formula  symmetry  case  lab value  theory  result
HfGe2SiO8  Cmmm  -  -  PBEsol  maximum first-shell Hf–neighbour separation r_max 2.039 Å
trigonal YInAlN3  P3m1, #156  -  -  GW (G0W0@PBE)  calculated band gap E_g 2.29 eV
rhombohedral ordered Sc0.75Al0.25N  R-3m, #166  -  -  r2SCAN  K_0 224 GPa
tetragonal AgZn  P4/mmm, #123  -  -  r2SCAN  N(E) within ~0.2 eV of E_F 0.233 states/eV per atom; ⟨v_F⟩ 15.12 10⁵ m/s
monoclinic CrTiCN  Cm, #8  (001) in-plane biaxial strain of +2%  -  PBEsol  volume per atom 9.2 A^3/atom
tetragonal CdAlGaS4  I-4, #82  (110) in-plane biaxial strain of -3%  -  mBJ  calculated minimum vertical band gap 3.536 eV
trigonal ordered ZnSe0.5S0.5  P3m1, #156  uniaxially strained by -2% along [11-20]  -  r2SCAN+D3(BJ)-ATM  energy difference ΔE with respect to the unstrained lattice 2.384 meV/atom; uniaxial stress σ (positive in tension) -1.841 GPa
Sc2Te3  R-3m  -  -  LDA  K_0 38 GPa
orthorhombic ordered In0.5Ga0.5N  Pmc2_1, #26  uniaxially strained by -1.5% along [010]  -  GFN1-xTB (tight binding)  lowest zone-centre optic mode frequency (negative when imaginary) 68.97 cm^-1
CuCl  Fm-3m  -  CuCl (P63mc): volume = 21.25 Å³/atom (diffraction)  PBEsol  volume per atom 15.7 A^3/atom
LiPt6Mg  P4/mmm  -  -  r2SCAN  N(E) within ~0.2 eV of E_F 0.716 states/eV per atom
hexagonal Cr2SbTe  P-6m2, #187  -  -  SevenNet-0 (machine-learned potential)  volume per atom 21.6 A^3/atom
RbCuTaN2  P-4m2  -  -  WC  N(E) within ~0.2 eV of E_F 0.610 states/eV per atom
monoclinic W3AlMo2N6  Cm, #8  applied [001]–[010] shear of +0.75%  -  PBE  calculated band gap E_g 0.00 eV
ferroelectric orthorhombic ZrO2  -  -  volume = 11.28 Å³/atom (diffraction)  r2SCAN  volume per atom 11.4 A^3/atom
PdAu  R-3m  +0.8% biaxial strain in the (0001) plane  -  PBEsol  lowest zone-centre optic mode frequency (negative when imaginary) 87.71 cm^-1